Calculated properties

## GeSi15 in No. 156, +3.6% shear strain between [0001] and [11-20]
CHGNet 0.3.0 (machine-learned potential) results
E_strained − E_unstrained: 2.351 meV/atom
shearing stress (τ): 0.910 GPa

## Cr2InSbO8 in No. 15
PBE+U results
lattice parameter a: 10.19 angstrom
cell parameter along the b axis: 9.696 angstrom
unit-cell edge length c: 7.135 angstrom
β (conventional cell): 132.4 degrees

## NbTiO4 in No. 119, -1.6% uniaxial strain along [110]
MACE-MPA-0 (machine-learned potential) results
volume: 12.5 Å³/atom

## B2 RuZr in No. 221
LAK results
volume: 18.1 Å³/atom
measured: volume = 17.21 Å³/atom (diffraction)

## Al3TaTi2 in No. 47, +3% biaxial strain in the (100) plane
DFT (PBEsol) results
volume: 16.7 Å³/atom

## CuAsSe2 in I-42d
DFT (PBEsol) results
calculated bandgap energy: 0.16 eV

## Ni2Fe in No. 65, +1.5% biaxial strain in the (100) plane
EAM (force field) results
E_strained − E_unstrained: 4.395 meV/atom
average of the two in-plane principal stresses (tension taken as positive): 3.998 GPa

## Ta2GeTe in No. 44, +3% biaxial strain in the (010) plane
CHGNet 0.3.0 (machine-learned potential) results
remark: doubtful: it relaxed to a cell whose proportions differ from the given one's by over 8%
volume: 21.0 Å³/atom

## CrB-type yttrium monosilicide
DFT (PBE) results
remark: without LO-TO splitting
highest phonon wavenumber at q = 0 (without LO–TO splitting): 334 cm⁻¹

## Cs2ClBr in No. 123, +3% biaxial strain in the (001) plane, other dimensions held
DFT (r2SCAN) results
directional harmonic mean hole mass ⟨1/mh*⟩⁻¹: 1.261 mₑ
E_strained − E_unstrained: 7.481 meV/atom
average of the two in-plane principal stresses (tension taken as positive): 1.107 GPa

## manganese disulfide in No. 227, +1.5% uniaxial strain along [111]
MACE-MPA-0 (machine-learned potential) results
E_strained − E_unstrained: 0.935 meV/atom
uniaxial tensile stress (negative in compression): 1.049 GPa

## NbTi5 in No. 25, -2% biaxial strain in the (001) plane
DFT (PBE) results
density of states within about 0.2 eV of the Fermi energy: 1.190 states/eV per atom
E_strained − E_unstrained: 9.675 meV/atom
average of the two in-plane principal stresses (tension taken as positive): -4.656 GPa

## B6N5P in P-6m2
HSE06@PBE results
calculated direct band gap: 0.679 eV

## ferroelectric LN, -0.5% uniaxial strain along [11-20]
PET-OMAD-S (machine-learned potential) results
lowest optical-branch frequency at the BZ center (negative for an imaginary mode): 156.9 cm⁻¹

## AgK5S3 in No. 189, -1.5% biaxial strain in the (0001) plane
DFT (PBEsol) results
remark: without LO-TO splitting
highest phonon wavenumber at q = 0 (without LO–TO splitting): 270 cm⁻¹

## Ni3Ir2RuSi3 in No. 38
RPBE results
density of states within about 0.2 eV of the Fermi energy: 0.505 states/eV per atom